DFT results

r²SCAN run on SrGaAlS4 in P4/nbm finished: energy of formation = -1.54 eV per atom
rSCAN run on antiperovskite Sc3AlC (remark: doubtful: the average over energy may be far from the value at the Fermi level itself, and can even change the other way) finished: density of states within about 0.4 eV of the Fermi level = 0.276 states/eV per atom
r²SCAN run on Cu3SbS4 in P-43m, +2.4% uniaxial strain along [111] finished: lattice constant a = 5.392 Å, density = 4.670 g/cm³, mean distance to the nearest neighbour = 2.311 Å, shortest distance from Cu to its first shell of neighbours = 2.285 Å, longest distance from Cu to its first shell of neighbours = 2.299 Å, mean transverse strain = -0.685 % [experimental value: unstrained Cu3SbS4 (famatinite, I-42m): density = 4.687 g/cm³ (299 K, X-ray density)]
r²SCAN run on BeZn3SeTeS2 in Pmm2 finished: volume = 20.9 Å³ per atom
r²SCAN run on B3 AlP, uniaxial [111] strain of +3.6% finished: lowest optical phonon at the zone centre (negative if imaginary) = 416.6 cm⁻¹, mean electronic relative permittivity = 7.384, long-wavelength refractive index (mean over directions) = 2.717, birefringence (extraordinary less ordinary index) = 0.052 [experimental value: unstrained AlP (sphalerite, F-43m): electronic permittivity = 7.5 (derived from refractive index measurements); unstrained AlP (zincblende, F-43m): refractive index = 3 (298 K)]
r²SCAN run on ScTiW4 in F-43m finished: volume = 17.7 Å³ per atom
MGGAC run on CsAg3Se2 in P-3m1 finished: calculated smallest direct gap = 2.636 eV
PBEsol run on SrCaSn2O6 in Amm2 finished: mean electronic relative permittivity = 4.362, long-wavelength refractive index (mean over directions) = 2.089
HISS run on K2CuF2Br2 in C2/m finished: largest spin moment on one atom = 0.795 μB
PET-MAD-S 1.6 (machine-learned potential) run on ZnO in P63mc, biaxial ε_∥ = -0.5%, (11-20) plane (remark: without LO-TO splitting) finished: top optical phonon = 561 cm⁻¹
MS2 run on TaIrTiAl in F-43m (remark: not the ground state) finished: net moment = 0.72 μB per atom
PBEsol run on SrLi2GeS2Se2 in C2 (remark: without LO-TO splitting) finished: top optical phonon = 382 cm⁻¹
r²SCAN run on Cd2ScPd2 in C2/m finished: mean distance from the Cd site to its 14 nearest neighbours = 3.059 Å
PBEsol run on Sr3Ca3Pt3Ag2Au in C2, +1.2% biaxial strain in the (100) plane finished: volume = 25.8 Å³ per atom
r²SCAN run on ordered GaAs0.75P0.25 in Cm finished: mean distance from As to its 4 nearest neighbours = 2.443 Å, mean distance from P to its 4 nearest neighbours = 2.390 Å
LDA run on ordered In0.5Al0.5Se in Cc (remark: doubtful: it relaxed to a cell whose proportions differ from the given one's by over 8%) finished: hole mass (harmonic mean over directions) = 0.494 m_e
r²SCAN run on CaGe in Cmcm, biaxial ε_∥ = +1.5%, (001) plane finished: volume = 25.2 Å³ per atom
PET-MAD-S 1.6 (machine-learned potential) run on Cs2K2BeSb2 in R-3m finished: energy of formation = -0.50 eV per atom
MACE-MPA-0 (machine-learned potential) run on Ag2Ni3Sn2 in R-3m finished: bulk modulus = 98 GPa
HSE06 run on KHI2 in I4/mcm, +1.5% biaxial strain in the (001) plane finished: volume = 36.9 Å³ per atom
HSE06 run on BAl4As4Sb in I-4m2 finished: calculated smallest direct gap = 1.065 eV
PBEsol run on Fe2Pt2Al in C2/m finished: lowest optical phonon at the zone centre (negative if imaginary) = 112.5 cm⁻¹
LDA run on SrCaAuSb in F-43m, uniaxial [100] strain of +1.5% finished: calculated band gap = 0.29 eV
r²SCAN+D3(BJ) run on B2BrI5 in Pm, at 6 GPa finished: lowest optical phonon at the zone centre (negative if imaginary) = 51.84 cm⁻¹
HSE06 run on ZrMoN in P4/nmm, 16 GPa finished: density of states within about 0.2 eV of the Fermi level = 0.301 states/eV per atom
vdW-DF3-opt1 run on pyrite-type SiO2 in Pa-3, 3 GPa finished: volume = 7.4 Å³ per atom [experimental value: SiO2 (P3121) at ambient pressure: volume = 12.58 Å³/atom (diffraction)]
SOGGA run on MoRhCu4 in F-43m finished: density of states within about 0.2 eV of the Fermi level = 0.785 states/eV per atom
HSE06 run on Ta3In in P4/mmm, +1.2% biaxial strain in the (100) plane finished: calculated band gap = 0.00 eV
HSE06 run on ZrTi2InB in P4/mmm finished: bulk modulus = 134 GPa
HSE06 run on BaCd2Pb3S6 in C2/m finished: calculated band gap = 1.77 eV
r²SCAN run on VMoGe4 in C2/m finished: density of states within about 0.4 eV of the Fermi level = 0.362 states/eV per atom, highest zone-centre vibration of the computed cell = 277.6 cm⁻¹
r²SCAN run on ordered Mg0.6Zn0.4O in R-3m, biaxial ε_∥ = +0.8%, (0001) plane finished: mean lattice thermal conductivity at 300 K = 9.740 W/(m K), lattice thermal conductivity across the c axis at 300 K = 11.32 W/(m K), lattice thermal conductivity along the c axis at 300 K = 6.579 W/(m K), mean lattice thermal conductivity at 300 K with a single isotope of each element = 9.994 W/(m K)